Simulation summary

With DFT-r2SCAN, we obtain for TaMnB4 (space group P6/mmm) a volume of 9 Å³/atom.
Calculations on HfTiPd4 (space group C2/m) with DFT-r2SCAN yield a volume of 16 Å³/atom.
Calculations on Pt6ZnGa8 (space group R-3) with DFT-r2SCAN yield a volume of 16 Å³/atom.
With r2SCAN+rVV10, we obtain for C<sub>12</sub>H<sub>13</sub>N<sub>3</sub>O (space group P-1) a volume of 9 Å³/atom.
With DFT-r2SCAN, we obtain for AgPdSr (space group Cmcm) a volume of 23 Å³/atom.
Calculations on MnWP<sub>2</sub>O<sub>8</sub> (space group P2<sub>1</sub>/m) with r2SCAN+U yield a volume of 12 Å³/atom.
With DFT-r2SCAN, we obtain for GaZn<sub>5</sub>Sc<sub>6</sub> (space group Cmmm) a volume of 18 Å³/atom.
With DFT-r2SCAN, we obtain for ZnFeHf<sub>3</sub> (space group Fmmm) a volume of 18 Å³/atom.
With DFT-r2SCAN, we obtain for PtPd<sub>6</sub>Ba<sub>2</sub>Ge (space group C2/m) a volume of 22 Å³/atom.
Calculations on CuYRbBr<sub>5</sub> (space group C2/c) with r2SCAN+rVV10 yield a volume of 33 Å³/atom.
With DFT-r2SCAN, we obtain for Zn<sub>2</sub>La (space group Fd-3m) a volume of 21 Å³/atom. In experiments on Zn2La (Imma), the volume is 23.00 Å³/atom (diffraction).
Calculations on Mn<sub>2</sub>TlSe<sub>4</sub> (space group P2/m) with r2SCAN+rVV10 yield a volume of 25 Å³/atom.
Calculations on CsInSn2F8 (space group P-1) with DFT-r2SCAN yield a volume of 19 Å³/atom.
Calculations on Ti3FePd12 (space group P4/mmm) with DFT-r2SCAN yield a volume of 15 Å³/atom.
Calculations on Ag<sub>2</sub>BaSb<sub>2</sub> (space group P4/nmm) with r2SCAN+rVV10 yield a volume of 27 Å³/atom.
With DFT-r2SCAN, we obtain for Au<sub>2</sub>Ag<sub>6</sub>Sb (space group Immm) a volume of 18 Å³/atom.
With DFT-r2SCAN, we obtain for Au<sub>2</sub>Ni<sub>2</sub>Y<sub>5</sub> (space group Cmce) a volume of 23 Å³/atom.
With r2SCAN+rVV10, we obtain for HgBaCs<sub>2</sub>Br<sub>6</sub> (space group P2<sub>1</sub>/c) a volume of 39 Å³/atom.
Calculations on YCrFe11 (space group Imm2) with DFT-r2SCAN yield a volume of 13 Å³/atom.
Calculations on Zr<sub>2</sub>MnTl<sub>2</sub>S<sub>6</sub> (space group C2/m) with r2SCAN+rVV10 yield a volume of 24 Å³/atom.
With r2SCAN+U+rVV10, we obtain for SnMn<sub>2</sub>KBr<sub>8</sub> (space group P-3) a volume of 32 Å³/atom.
Calculations on NaCdF4 (space group P21/c) with DFT-r2SCAN yield a volume of 15 Å³/atom.
Calculations on barium pyroselenite (BaSe<sub>2</sub>O<sub>5</sub>) (space group C2/c) with r2SCAN+rVV10 yield a volume of 16 Å³/atom.
With DFT-r2SCAN, we obtain for Cu<sub>3</sub>Pd<sub>2</sub>Sr (space group P6/mmm) a volume of 17 Å³/atom.